Formula	Symmetry	Functional	Remark	Magnetic moment per atom [μB/atom]	observed
Zn8Ge8BiSb15	C2	HSEsol	-	0.00	-
YZrF7	P21	r2SCAN	-	0.00	-
BiGaSe3	Ama2, orthorhombic	r2SCAN+rVV10	-	0.00	-
Sc3AsTe2	R-3m, rhombohedral	PBEsol	-	0.00	-
WIn15Sb8P8	C2, monoclinic	r2SCAN+rVV10	-	0.00	-
Bi2Ge3Se6	R3m, rhombohedral	r2SCAN+D4	-	0.00	-
B1 manganous oxide	-	HSE06	-	0.00	-
BaSr26O27	Fm-3m	r2SCAN0	-	0.00	-
SrYScTe4	P2/m, monoclinic	r2SCAN	-	0.00	-
LaZn2PN4	I-42m	HSE06	-	0.00	-
Ti18C15N	C2/m, monoclinic	r2SCAN	-	0.00	-
HfZr2N2	Immm, orthorhombic	r2SCAN	-	0.00	-
Na4Ge2Te5	P-1	r2SCAN+rVV10	-	0.00	-
Li2AgSn2	I41/amd, tetragonal	r2SCAN+rVV10	-	0.00	-
potassium chromite (KCrO2)	P63/mmc, hexagonal	r2SCAN	-	0.00	-
Ca3Zn3Ga2	Cmcm, orthorhombic	r2SCAN	-	0.00	-
Sr3ZnON2	P4/mmm, tetragonal	r2SCAN+rVV10	-	0.00	-
La2Rh7	R-3m, rhombohedral	r2SCAN	-	0.00	-
CaRhGa6	P4/mmm, tetragonal	r2SCAN	-	0.00	-
β-Ti3Au	-	r2SCAN	-	0.00	-
wurtz-kesterite Li2ZnSnSe4	-	r2SCAN	-	0.00	-
Ti5In2Al	I4/mcm, tetragonal	r2SCAN+rVV10	-	0.00	-
hR24-tungsten triboride	-	r2SCAN	-	0.00	-
Ca6SiO8	Fm-3m, cubic	HSE06	-	0.00	-
AuSc7B24O48	C2	r2SCAN	-	0.00	-
GdRu2Si2	I4/mmm, tetragonal	r2SCAN	the magnetic order is undecided	1.44	saturation moment per atom = 1.4 μB (ThCr2Si2-type tetragonal, forced ferromagnetic, single crystal, 5 K, magnetization)
Pd6Pt3Cu	P21/m, monoclinic	r2SCAN	the magnetic order is undecided	0.20	-
Rb2CrO4	Pnma	r2SCAN	-	0.00	-
Bi2InS4I	C2/m, monoclinic	r2SCAN+rVV10	-	0.00	-
KCuSc2Se4	Cmcm	r2SCAN+rVV10	-	0.00	-
Sr2MgP2	Cmc21, orthorhombic	r2SCAN	-	0.00	-
Zr5Sn3O	P63/mcm, hexagonal	r2SCAN	-	0.00	-